1. ZnAl₂O₄ spinel: r2SCANh (remark: of the electrons alone, at long wavelengths) refr. index 1.77, birefringence Δn 0.000 [measured: refractive index 1.8 (gahnite, at 589 nm)]
2. dysprosium gallium garnet (Dy₃Ga₅O₁₂): PBE (remark: of the electrons alone, at long wavelengths) refr. index 2.05, birefringence Δn 0.000
3. B2 CsI: revPBE+D3 (remark: of the electrons alone, at long wavelengths) refr. index 1.79, birefringence Δn 0.000 [measured: refractive index 1.79 (emission peak 550 nm)]
4. CoBr₂ in P3̄m1, #164: PBE+D3 (remark: D3 may have made this false; of the electrons alone, at long wavelengths) refr. index 2.98, birefringence Δn 0.953
5. NaCl-type NaI: revPBE (remark: of the electrons alone, at long wavelengths) refr. index 1.77, birefringence Δn 0.000 [measured: refractive index 1.76 (at 660 nm)]
6. perovskite KMgF₃ in Pm3̄m, #221, r2SCAN-optimized structure: r2SCAN with independent particles and HSE06's gap, at 589 nm refr. index 1.42, birefringence Δn 0.000 [measured: refractive index 1.392 (at 589 nm)]
7. Mg₄Nb₂O₉ in P3̄c1, #165: r2SCAN (remark: of the electrons alone, at long wavelengths) refr. index 1.94, birefringence Δn 0.0163
8. BN in F4̄3m, #216, r2SCAN-optimized structure: HSE06 (remark: on the structure from r²SCAN, of the electrons alone, at long wavelengths) refr. index 2.10, birefringence Δn 0.000 [measured: refractive index 2.117 (zincblende, visible range); BN (hexagonal layered (hBN), P63/mmc): size of the birefringence 0.9 (single crystal, at 250 nm, optically negative, imaging spectroscopic ellipsometry)]
9. CsCl-type CsBr in Pm3̄m, #221: r2SCAN0 (remark: of the electrons alone, at long wavelengths) refr. index 1.67, birefringence Δn 0.000 [measured: refractive index 1.6984 (cubic, at 589 nm, 298 K)]
10. Ba2TiGe2O8 in Cmm2: r2SCAN0 (remark: of the electrons alone, at long wavelengths) refr. index 1.74, birefringence Δn 0.0130
11. paraelectric SbSI, lattice parameters and atomic positions from r2SCAN+rVV10: r2SCAN with spin-orbit coupling, by independent particles and with the shift to HSE06's gap, at long wavelengths refr. index 3.11, birefringence Δn 0.670 [measured: SbSI (phase not stated): refractive index 2.7 (least principal value)]
12. Bi₂O₂Se in I4/mmm, #139, r2SCAN-optimized structure: r2SCAN with independent particles and G0W0's gap, at long wavelengths refr. index 3.19, birefringence Δn 0.328
13. phenakite (Be₂SiO₄): HSE06+D3 (remark: of the electrons alone, at long wavelengths) refr. index 1.65, birefringence Δn 0.0156 [measured: refractive index 1.654 (phenacite, at 589 nm, single listed index), size of the birefringence 0.016 (phenakite, single crystal, at 589 nm)]
14. stibnite Sb2S3 in Pnma: r2SCAN (remark: of the electrons alone, at long wavelengths) refr. index 3.15, birefringence Δn 0.949 [measured: refractive index 4.49 (stibnite, single crystal, at 589 nm, smaller of two measured principal indices), size of the birefringence 0.61 (stibnite, single crystal, at 610 nm, difference of two measured principal indices)]
15. Ba3NiSb2O9 in P63mc, on the r2SCAN+U structure: PBEsol+U (remark: on the structure from r²SCAN+U, of the electrons alone, at long wavelengths) refr. index 2.19, birefringence Δn 0.0507
16. BaGa2Ge2O8 in P21/c: PBEsol (remark: of the electrons alone, at long wavelengths) refr. index 1.76, birefringence Δn 0.0269
17. chalcopyrite ZnSiAs₂: PBEsol (remark: of the electrons alone, at long wavelengths) refr. index 3.61, birefringence Δn 0.0454 [measured: refractive index 3.1 (experimental value quoted from a compilation)]
18. columbite CaNb₂O₆: r2SCANh (remark: of the electrons alone, at long wavelengths) refr. index 2.04, birefringence Δn 0.107 [measured: refractive index 2.07 (fersmite, single crystal, least principal value)]
19. orthorhombic I: PBE0 (remark: of the electrons alone, at long wavelengths) refr. index 2.37, birefringence Δn 1.46 [measured: refractive index 3.34 (at 1800 nm)]
20. m-GaTe: r2SCAN+D3 (remark: of the electrons alone, at long wavelengths) refr. index 2.93, birefringence Δn 0.372
21. zinc-blende GaAs in F4̄3m, #216: HSE06 (remark: of the electrons alone, at long wavelengths) refr. index 3.31, birefringence Δn 0.000 [measured: refractive index 3.43 (single crystal, infrared)]
22. SmPO4 in P21/c: BLYP (remark: of the electrons alone, at long wavelengths) refr. index 1.85, birefringence Δn 0.0799
23. cubic AlAs, r2SCAN-optimized structure: r2SCAN with independent particles and G0W0's gap, at 589 nm refr. index 2.98, birefringence Δn 0.000 [measured: refractive index 3.3 (zincblende, at 500 nm)]
24. CaV₂O₆ in C2/m, #12: HSEsol (remark: of the electrons alone, at long wavelengths) refr. index 1.84, birefringence Δn 0.171
25. BaCuB₂O₅ in C2, #5: PBE (remark: of the electrons alone, at long wavelengths) refr. index 1.99, birefringence Δn 0.537
26. SrGa₂O₄ in P2₁/c, #14: r2SCAN+D3 (remark: of the electrons alone, at long wavelengths) refr. index 1.78, birefringence Δn 0.0389
27. aragonite CaCO₃ in Pnma, #62, r2SCAN-optimized structure: HSE06 (remark: on the structure from r²SCAN, of the electrons alone, at long wavelengths) refr. index 1.63, birefringence Δn 0.150 [measured: refractive index 1.63 (aragonite, at 589 nm, single value), size of the birefringence 0.155 (aragonite, at 589 nm, biaxial, gamma minus alpha)]
28. gamma-CuI in F4̄3m, #216: r2SCAN+rVV10 (remark: of the electrons alone, at long wavelengths) refr. index 2.40, birefringence Δn 0.000 [measured: refractive index 2.346 (marshite, at 589 nm, natural crystal)]
29. galena (PbS) in Fm-3m: r2SCANh (remark: of the electrons alone, at long wavelengths) refr. index 3.60, birefringence Δn 0.000 [measured: refractive index 4.3 (at 632 nm, 298 K)]
30. zabuyelite (Li₂CO₃) in C2/c, #15, structure relaxed with r2SCAN+D4: r2SCAN (remark: of the electrons alone, at long wavelengths) refr. index 1.53, birefringence Δn 0.141 [measured: refractive index 1.43 (monoclinic, at 589 nm, lower of two listed values)]
31. BeAlSiO₄(OH) in P2₁/c, #14: HSE06+D3 (remark: of the electrons alone, at long wavelengths) refr. index 1.64, birefringence Δn 0.0201 [measured: refractive index 1.655 (euclase, single crystal, at 589 nm, single value), size of the birefringence 0.019 (euclase, single crystal, at 589 nm)]
32. seligmannite (PbCuAsS₃): HSE06 (remark: of the electrons alone, at long wavelengths) refr. index 2.70, birefringence Δn 0.128